First-principles data

With r2SCAN, we obtain for orthorhombic VCoKO$_4$ (space group Pnma) a maximum spin magnetic moment on a single atom of 2.630 μ_B.

In experiments on unstrained FeCl3 (R-3), the ordered moment is 4.3 μB (for Fe, 4.2 K, neutron diffraction). With LDA, we obtain for molysite (FeCl3) (space group R-3) (+3% uniaxial strain along [11-20]) (remark: not the ground state) a maximum spin magnetic moment on a single atom of 3.867 μ_B, an energy relative to the unstrained structure of 2.452 meV/atom and an axial stress under uniaxial loading (tensile positive) of 1.278 GPa.

Calculations on tetragonal AgCo$_2$F$_6$ (space group P4$_2$/mnm) with PBE+U yield a maximum spin magnetic moment on a single atom of 2.890 μ_B.

With revTPSS, we obtain for orthorhombic MnCdTe$_2$ (space group Pmmm) (+2.4% shear strain between [010] and [100]) a maximum spin magnetic moment on a single atom of 4.151 μ_B.

Calculations on Na2CuMnF6 (space group P4mm) with r2SCAN yield a maximum spin magnetic moment on a single atom of 4.500 μ_B.

Calculations on monoclinic MnBeAsCl (space group Cm) with rev-vdW-DF2 yield a maximum spin magnetic moment on a single atom of 3.987 μ_B.

Calculations on CsCrTe2O6 (space group P63mc) with r2SCAN yield a maximum spin magnetic moment on a single atom of 2.870 μ_B.

With PBEsol, we obtain for a two-dimensional crystal of V$_2$GeO$_2$ (remark: doubtful) a maximum spin magnetic moment on a single atom of 0.895 μ_B.

With PBE, we obtain for cubic Cu$_6$V$_6$B (space group Fd-3m) a maximum spin magnetic moment on a single atom of 0.000 μ_B.

Calculations on orthorhombic ZnCd$_2$CuO$_4$ (space group Amm2) with PBEsol yield a maximum spin magnetic moment on a single atom of 0.554 μ_B.

In the lab, Bi2Mn2Ba (I4/mmm) shows an ordered moment of 3.83 μB (for Mn, at 4 K, by neutron diffraction, on a single crystal). With r2SCAN, we obtain for tetragonal Bi$_2$Mn$_2$Ba (space group I4/mmm) a maximum spin magnetic moment on a single atom of 4.107 μ_B.

In experiments on VCsI3 (CsNiCl3 type, P63/mmc), the ordered moment is 1.6 μB (for V, extrapolated to 0 K). With PBEsol, we obtain for hexagonal VCsI$_3$ (space group P6$_3$/mmc) (spins alternating (0001) planes) a maximum spin magnetic moment on a single atom of 2.410 μ_B and an energy difference E − E$_{FM}$ (reference initialized as FM) of -141.3 meV per V atom.